galena (PbS) (Fm3̄m) / BLYP / polycrystalline shear modulus G: 27.9 GPa / effective isotropic Young modulus Y: 69.6 GPa / polycrystalline Poisson's ratio ν: 0.248 / C11: 103 GPa / C12: 17.6 GPa / C13: 17.6 GPa; vs observed: shear modulus = 32.6 GPa (galena), Young's modulus = 68.95 GPa (polycrystal, resonant ultrasound spectroscopy), Poisson's ratio = 0.27 (polycrystal), C11 = 127 GPa (galena, single crystal, 298 K), C12 = 29.8 GPa (cubic)
H-phase AlTi₂C / rVV10 (remark: the same as without the splitting, since it is a metal in rVV10) / highest Γ phonon frequency (with NAC): 627 1/cm
barium yttrium copper oxide Ba₂YCu₃O₇ (Pmmm) / r2SCAN+rVV10 / longitudinal sound speed: 5.88 km/s / transverse sound velocity: 3.24 km/s / θ_Debye: 452 K; vs observed: longitudinal speed of sound = 4.2 km/s (ceramic, 300 K), transverse speed of sound = 2.6 km/s (ceramic, 300 K), Debye temperature = 375 K (calorimetric)
cubic ThO₂ / HSE06 / calculated energy gap: 6.15 eV; vs observed: band gap = 5.4 eV (fluorite (cubic), single crystal, spectroscopic ellipsometry)
ilmenite-type MgSiO₃ / rVV10 / polycrystalline shear modulus G: 117 GPa / effective isotropic Young modulus Y: 290 GPa / polycrystalline Poisson's ratio ν: 0.245 / C11: 413 GPa / C12: 137 GPa / C13: 72.2 GPa; vs observed: shear modulus = 132 GPa (akimotoite), Poisson's ratio = 0.24 (akimotoite), C11 = 472 GPa (ilmenite, single crystal), C12 = 168 GPa (ilmenite structure, 298 K), C13 = 70 GPa (ilmenite, single crystal); MgSiO3 (phase not stated): Young's modulus = 90 GPa (ceramic)
δ-NbN / r2SCAN+rVV10 / mean atomic volume: 10.7 A^3/atom; vs observed: volume = 10.57 Å³/atom (diffraction)
ytterbium boride YbB₆ (Pm3̄m) / GGA-PBE / a: 4.121 Å; vs observed: a = 4.148 Å (CaB6 type, 300 K)
thorium sulfide Th₂S₃ (Pnma) / LAK / formation enthalpy: -2.23 eV/atom; vs observed: formation enthalpy = -258.6 kcal/mol (298 K, solution calorimetry)
SrIn2As2 (P63/mmc) / vdW-DF3-opt2 / C33: 84.9 GPa / C44: 27.5 GPa / C66: 31.1 GPa
CaC2-type LuC₂ / GGA-PBEsol / mean atomic volume: 12.4 A^3/atom
rock-salt KBr (Fm3̄m) / revTPSS / mean atomic volume: 37.3 A^3/atom; vs observed: volume = 35.69 Å³/atom (diffraction)
β-MoAg₂O₄ / r²SCAN (remark: of the electrons alone, at long wavelengths) / real part of the refractive index: 2.19 / birefringence Δn: 0.000
thallium chloride TlCl (Pm3̄m) / PBE0 / formation enthalpy: -1.05 eV/atom; vs observed: formation enthalpy = -48.58 kcal/mol
rutile MgF2 (P42/mnm) / vdW-DF2 / polycrystalline shear modulus G: 50.6 GPa / effective isotropic Young modulus Y: 129 GPa / polycrystalline Poisson's ratio ν: 0.274 / C11: 130 GPa / C12: 84.7 GPa / C13: 58.1 GPa; vs observed: shear modulus = 54.5 GPa (polycrystal), Young's modulus = 138.5 GPa (tetragonal), Poisson's ratio = 0.269, C11 = 140 GPa (single crystal, at 273 or 293 K), C12 = 89.5 GPa (sellaite, single crystal), C13 = 64.17 GPa (single crystal, 300 K)
Ti-Au compound TiAu₂ (I4/mmm) / r2SCAN0 / a: 3.440 Å / unit cell dimension c: 8.640 Å; vs observed: a = 3.43, c = 8.538 Å (diffraction)
YAH (AlYO₃) / HSE06 / mean atomic volume: 11.7 A^3/atom; vs observed: volume = 12.34 Å³/atom (diffraction)